Calculated properties

[PET-OMat-S (machine-learned potential)] CoNi3Si4 (space group Pm), neutral Si-on-Ni antisite (site 3 of 3), 32-atom cell, from the pure elements: formation energy E_f = 2.24 eV
[LDA] Ga₂O₃, (100)-cut slab, about 12 Å thick, with Al for the outermost Ga: E_vac − E_CBM = 4.66 eV
[HSEsol] wurtzite InN (space group P63mc), (11-20) surface, 5.4 Å film: E_vac − E_CBM = 4.71 eV; vs measured: InN (P63mc): electron affinity 5.8 eV (approximate value)
[SCAN] Ga₅AlAs₆ (space group C222), neutral arsenic vacancy defect (Vac_As) (next to 4 Ga), 24-atom cell: calculated maximum gap around the Fermi energy = 0.510 eV, calculated energy gap between occupied and unoccupied states = 0.000 eV
[PBE0] GaAlO₃ (space group R3c): calculated maximum gap around the Fermi energy = 6.510 eV, calculated energy gap between occupied and unoccupied states = 6.510 eV; vs measured: GaAlO3 (alloy, R-3c): band gap 6.45 eV (film, XPS energy-loss onset)
[PET-OMAD-S+D3(BJ) (machine-learned potential)] SrBi₂O₄ (space group C2/m), 2D sheet, 1 layer: cleavage energy = 0.69 J m-2
[PBEsol] HfTi₂VO₈ (space group Pm): maximum local spin moment = 0.665 μB
[HSE06@PBE] ZrSiN₂F₂ (space group Fdd2): calculated E_g^dir = 4.563 eV
[optB86b-vdW] HfSSe (space group P3m1): calculated maximum gap around the Fermi energy = 0.525 eV, calculated energy gap between occupied and unoccupied states = 0.525 eV
[SCAN] C54 TiGe₂ (010) surface (space group Fddd), 10.7 Å film (remark: doubtful: it includes the strain energy of another functional's geometry): surface energy γ = 1.48 J m-2
[rev-vdW-DF2] 3R-NbS₂: mean atomic volume = 19.2 Å³ per atom
[WC] TiO₂ (anatase), (110)-oriented surface, 5.4 Å film: E_vac − E_CBM = 4.44 eV; vs measured: TiO2 (anatase, I41/amd): electron affinity 3.9 eV
[PET-OMat-S (machine-learned potential)] Nb₂TiC₃ (space group Immm): mean atomic volume = 11.0 Å³ per atom
[LDA] FePdSi4 (space group R-3m), neutral Pd vacancy, 24-atom cell: near-Fermi-level density of states (DOS, window half-width ≈ 0.4 eV) = 0.428 states/eV per atom
[revPBE] CoAg (112̄0) surface (space group R3̄m), 9.5 Å film: work function φ = 3.73 eV
[r2SCAN] TiFe (110) surface (space group Pm3̄m), 12.4 Å film (remark: doubtful): near-Fermi-level density of states (DOS, window half-width ≈ 0.2 eV) = 0.580 states/eV per atom
[PBEsol] CsMn2P2 (space group I4/mmm), (101) surface, 11.1 Å film: net magnetic moment μ = 0.91 μ_B/atom
[PBE] Pb2SSe (space group P4/mmm), (110) surface, 12.0 Å film (remark: doubtful: it includes the strain energy of another functional's geometry): surface energy γ = 0.24 J m-2
[PBE] W₃MoS₄Se₄ (space group P3m1), sulfur-site arsenic (As_S) (site 3 of 4), 1 in 12 (remark: doubtful: it includes the strain energy of another functional's geometry): energy of substitution = 1.97 eV
[MACE-MPA-0 (machine-learned potential)] Al3GaO6 (space group R3), Hg substituting for Ga, 1 in 4: energy of substitution = 6.01 eV
[PBEsol] B1 PbSe (001) surface, 18.3 Å film: avg. NN distance r_NN = 2.910 Å, vertical distance between the film's topmost and bottommost nuclei = 15.15 Å, minimum nearest-neighbour distance = 2.865 Å
[SevenNet-l3i5+D3(BJ) (machine-learned potential)] TiGe₂O₆ (space group C2): formation energy from the elements = -2.08 eV/atom
[PBEsol] HfZrN₂ (101) surface (space group I4₁/amd), 8.1 Å film: work function φ = 2.68 eV
[PET-MAD-S 1.6 (machine-learned potential)] zinc-blende GaN (space group F4̄3m): Voigt–Reuss–Hill shear modulus = 110.1 GPa, VRH-averaged elastic modulus E = 276.6 GPa, second-order elastic constant C11 = 273.9 GPa, second-order elastic constant C12 = 147.1 GPa, second-order elastic constant C44 = 159.2 GPa, ν (Hill average) = 0.257; vs measured: C11 285 GPa (4.7 K, picosecond acoustics); GaN (F-43m): Young's modulus 293 GPa (film, Berkovich nanoindentation), C12 149 GPa (film, 515 nm, 295 K, surface Brillouin scattering), C44 157.7 GPa (film, 515 nm, 295 K, surface Brillouin scattering); GaN (P63mc): shear modulus 123 GPa (isotropic average of measured elastic constants), Poisson's ratio 0.18 (single crystal, 298 K)